Calculated properties

| Formula | Space group | Case | Method | Result | lab value |
|---|---|---|---|---|---|
| hafnium zirconium nitride (HfZr2N3) | P2/m | - | SevenNet-0 (machine-learned potential) | shear modulus (Hill average) 98.41 GPa; Young's modulus (Hill average) 262.9 GPa; Poisson's ratio (Hill average) 0.336; longitudinal speed of sound in a polycrystal 6.573 km/s; transverse speed of sound in a polycrystal 3.268 km/s; elastic Debye temperature 475.5 K | - |
| Ta3Zr2C3Si2 | R3m | - | PET-OMAD-S (machine-learned potential) | shear modulus (Hill average) 62.15 GPa; Young's modulus (Hill average) 167.5 GPa; elastic constant C11 286.3 GPa; elastic constant C12 114.9 GPa; elastic constant C13 141.5 GPa; elastic constant C33 284.0 GPa | - |
| Ga2AlAs2Sb | P3m1 | - | PET-OMat-S (machine-learned potential) | shear modulus (Hill average) 33.67 GPa; Young's modulus (Hill average) 83.85 GPa; elastic constant C11 104.7 GPa; elastic constant C12 32.17 GPa; elastic constant C13 26.15 GPa; elastic constant C33 115.3 GPa | - |
| Cd5HgS5Se | P31m | - | DFT-PBEsol | shear modulus (Hill average) 16.66 GPa; Young's modulus (Hill average) 45.69 GPa; elastic constant C11 82.89 GPa; elastic constant C12 50.87 GPa; elastic constant C13 43.38 GPa | - |
| intermetallic Co2PtNi | P4/mmm | - | EAM (force field) | shear modulus (Hill average) 58.14 GPa; Young's modulus (Hill average) 158.8 GPa; elastic constant C11 235.1 GPa; elastic constant C12 176.3 GPa; elastic constant C13 178.5 GPa; elastic constant C33 241.3 GPa | - |
| europium tin nitride (EuSnN2) | P3m1 | - | MACE-MPA-0 (machine-learned potential) | shear modulus (Hill average) 6.45 GPa; Young's modulus (Hill average) 18.75 GPa; elastic constant C11 85.58 GPa; elastic constant C12 67.10 GPa; elastic constant C13 64.11 GPa; elastic constant C33 64.95 GPa | - |
| barium tin zirconium oxide (BaSnZr2O6) | Cmcm | - | MACE-MPA-0 (machine-learned potential) | shear modulus (Hill average) 72.73 GPa; Young's modulus (Hill average) 184.0 GPa; Poisson's ratio (Hill average) 0.265; longitudinal speed of sound in a polycrystal 6.271 km/s; transverse speed of sound in a polycrystal 3.547 km/s; elastic Debye temperature 472.5 K | - |
| HfNb3O8 | Immm | - | MACE-MPA-0 (machine-learned potential) | shear modulus (Hill average) 75.32 GPa; Young's modulus (Hill average) 203.2 GPa; Poisson's ratio (Hill average) 0.349; longitudinal speed of sound in a polycrystal 7.053 km/s; transverse speed of sound in a polycrystal 3.397 km/s; elastic Debye temperature 491.1 K | - |
| intermetallic Fe2PtPd | Pmm2 | - | EAM (force field) | shear modulus (Hill average) 40.40 GPa; Young's modulus (Hill average) 112.6 GPa; Poisson's ratio (Hill average) 0.393; longitudinal speed of sound in a polycrystal 4.152 km/s; transverse speed of sound in a polycrystal 1.743 km/s; elastic Debye temperature 250.2 K | - |
| wurtzite InN | P63mc | - | GFN1-xTB (tight binding) | shear modulus (Hill average) 28.52 GPa; Young's modulus (Hill average) 76.15 GPa; elastic constant C11 118.7 GPa; elastic constant C12 57.06 GPa; elastic constant C13 52.35 GPa; elastic constant C33 131.1 GPa | C12 = 104 GPa (298 K); InN (P63mc): C11 = 225 GPa (film, grazing-incidence inelastic x-ray scattering), C13 = 108 GPa (film, grazing-incidence inelastic x-ray scattering), C33 = 265 GPa (film, grazing-incidence inelastic x-ray scattering) |
| cubic ScF3 | - | - | DFT-PBE | shear modulus (Hill average) 41.06 GPa; Young's modulus (Hill average) 106.9 GPa; elastic constant C11 232.9 GPa; elastic constant C12 18.15 GPa; elastic constant C44 18.71 GPa | - |
| rhombohedral BaTiO3 | R3m | - | DFT-PBE | shear modulus (Hill average) 41.06 GPa; Young's modulus (Hill average) 107.6 GPa; energy relative to the Pm-3m structure -14.66 meV/atom; Poisson's ratio (Hill average) 0.310; longitudinal speed of sound in a polycrystal 5.111 km/s | BaTiO3 (P4mm): Young's modulus = 110 GPa (ceramic, poled), Poisson's ratio = 0.325 (298 K), longitudinal speed of sound = 5.47 km/s (298 K, poled ceramic, along poling axis, constant D (piezoelectrically stiffened)); BaTiO3 (tetragonal, P4mm): shear modulus = 67 GPa (polycrystal, 293 K) |
| tantalum vanadium nitride (TaVN2) | P-3m1 | - | MACE-MPA-0 (machine-learned potential) | shear modulus (Hill average) 116.5 GPa; Young's modulus (Hill average) 306.0 GPa; elastic constant C11 448.8 GPa; elastic constant C12 198.7 GPa; elastic constant C13 171.7 GPa; elastic constant C33 476.2 GPa | - |
| tungsten arsenide (WAs) | I41md | with the lattice vectors of TaAs | PET-OMAD-S (machine-learned potential) | shear modulus (Hill average) 60.39 GPa; Young's modulus (Hill average) 160.3 GPa; elastic constant C11 223.7 GPa; elastic constant C12 146.6 GPa; elastic constant C13 116.3 GPa; elastic constant C33 195.9 GPa | - |
| Mo4SeTe7 | P3m1 | - | rVV10 | shear modulus (Hill average) 26.91 GPa; Young's modulus (Hill average) 66.32 GPa; elastic constant C11 118.4 GPa; elastic constant C12 31.79 GPa; elastic constant C13 14.36 GPa | - |
| GaAl2As2P | P3m1 | - | DFT-r2SCAN | shear modulus (Hill average) 48.13 GPa; Young's modulus (Hill average) 120.1 GPa; elastic constant C11 152.9 GPa; elastic constant C12 48.10 GPa; elastic constant C13 38.05 GPa | - |
| hafnium tantalum titanium silicide (HfTa5Ti4Si6) | Amm2 | - | SevenNet-l3i5 (machine-learned potential) | shear modulus (Hill average) 73.76 GPa; Young's modulus (Hill average) 194.6 GPa | - |
| Li4InVO6 | Cm | - | PET-OMat-S (machine-learned potential) | shear modulus (Hill average) 23.81 GPa; Young's modulus (Hill average) 62.14 GPa; Poisson's ratio (Hill average) 0.305; longitudinal speed of sound in a polycrystal 5.058 km/s; transverse speed of sound in a polycrystal 2.680 km/s; elastic Debye temperature 388.6 K | - |
| Ni3Al4 | Cm | - | MACE-MPA-0 (machine-learned potential) | shear modulus (Hill average) 51.13 GPa; Young's modulus (Hill average) 132.8 GPa; Poisson's ratio (Hill average) 0.299; longitudinal speed of sound in a polycrystal 5.880 km/s; transverse speed of sound in a polycrystal 3.148 km/s; elastic Debye temperature 444.5 K | - |
| chromium silicide (CrSi2) | P6422 | - | PET-OMat-S (machine-learned potential) | shear modulus (Hill average) 137.5 GPa; Young's modulus (Hill average) 334.9 GPa; elastic constant C11 388.3 GPa; elastic constant C12 79.33 GPa; elastic constant C13 123.2 GPa; elastic constant C33 353.3 GPa | shear modulus = 147 GPa, Young's modulus = 354.6 GPa, C11 = 372.2 GPa (single crystal), C12 = 45.3 GPa (single crystal), C13 = 82.6 GPa (single crystal), C33 = 385.2 GPa (single crystal) |
| rhombohedral perovskite KNbO3 | - | - | DFT-r2SCAN | shear modulus (Hill average) 43.20 GPa; Young's modulus (Hill average) 116.2 GPa; Poisson's ratio (Hill average) 0.345; longitudinal speed of sound in a polycrystal 6.299 km/s; transverse speed of sound in a polycrystal 3.067 km/s; elastic Debye temperature 436.1 K | - |
| zinc-blende GaSb | - | - | DFT-PBEsol | shear modulus (Hill average) 30.34 GPa; Young's modulus (Hill average) 75.84 GPa; elastic constant C11 79.48 GPa; elastic constant C12 36.00 GPa; elastic constant C44 37.93 GPa; Poisson's ratio (Hill average) 0.250 | shear modulus = 34.2 GPa (isotropic average of measured elastic constants), Young's modulus = 85 GPa (polycrystal, 298 K), C11 = 88.49 GPa (zincblende, single crystal, 298 K), C12 = 40.4 GPa (single crystal, 298 K, adiabatic), C44 = 43.25 GPa, Poisson's ratio = 0.248 (isotropic average of measured elastic constants) |
| niobium tantalum carbide (Nb3TaC4) | R-3m | - | PET-OMat-S (machine-learned potential) | shear modulus (Hill average) 160.4 GPa; Young's modulus (Hill average) 406.8 GPa; elastic constant C11 495.7 GPa; elastic constant C12 173.8 GPa; elastic constant C13 208.2 GPa; elastic constant C33 460.8 GPa | - |
| tin nitride (Sn3N4) | P31c | - | DFT-PBEsol | shear modulus (Hill average) 43.96 GPa; Young's modulus (Hill average) 117.3 GPa; elastic constant C11 178.8 GPa; elastic constant C12 90.38 GPa; elastic constant C13 84.54 GPa | Sn3N4 (γ, spinel, Fd-3m): shear modulus = 64 GPa (nanoindentation) |
| Mg3SeTe2 | Imm2 | - | DFT-PBEsol | shear modulus (Hill average) 12.72 GPa; Young's modulus (Hill average) 34.48 GPa | - |
| lithium manganese chloride (Li6MnCl8) | Fm-3m | - | DFT-PBE | shear modulus (Hill average) 16.47 GPa; Young's modulus (Hill average) 41.40 GPa; elastic constant C11 44.59 GPa; elastic constant C12 20.22 GPa; elastic constant C44 20.16 GPa; largest spin moment on one atom 4.331 μB | - |
| Sn3SiS8 | R-3m | - | PET-OMAD-S (machine-learned potential) | shear modulus (Hill average) 29.08 GPa; Young's modulus (Hill average) 71.92 GPa; elastic constant C11 79.66 GPa; elastic constant C12 23.29 GPa; elastic constant C13 24.86 GPa; elastic constant C33 108.3 GPa | - |
| lanthanum magnesium bismuth antimonide (LaMgBiSb) | P4/nmm | - | MACE-MPA-0 (machine-learned potential) | shear modulus (Hill average) 25.69 GPa; Young's modulus (Hill average) 65.10 GPa; elastic constant C11 82.83 GPa; elastic constant C12 42.09 GPa; elastic constant C13 25.55 GPa; elastic constant C33 71.84 GPa | - |
| indium gallium aluminum selenide (InGaAl2Se6) | R3 | - | SevenNet-l3i5 (machine-learned potential) | shear modulus (Hill average) 10.70 GPa; Young's modulus (Hill average) 30.18 GPa; elastic constant C11 93.35 GPa; elastic constant C12 59.21 GPa; elastic constant C13 30.46 GPa; elastic constant C33 85.01 GPa | - |
| intermetallic TaWNb | Amm2 | - | MACE-MPA-0 (machine-learned potential) | shear modulus (Hill average) 62.04 GPa; Young's modulus (Hill average) 171.3 GPa; Poisson's ratio (Hill average) 0.381; longitudinal speed of sound in a polycrystal 4.715 km/s; transverse speed of sound in a polycrystal 2.071 km/s; elastic Debye temperature 268.0 K | TaWNb (bcc, Im-3m): Young's modulus = 316.7 GPa (film, nanoindentation) |
| tantalum vanadium nitride (Ta2VN3) | Pmn21 | - | PET-OMat-S (machine-learned potential) | shear modulus (Hill average) 219.4 GPa; Young's modulus (Hill average) 540.5 GPa | - |
| tantalum arsenide (TaAs) | I41md | - | MACE-MPA-0 (machine-learned potential) | shear modulus (Hill average) 130.3 GPa; Young's modulus (Hill average) 321.1 GPa; elastic constant C11 377.7 GPa; elastic constant C12 153.7 GPa; elastic constant C13 121.7 GPa; elastic constant C33 276.5 GPa | - |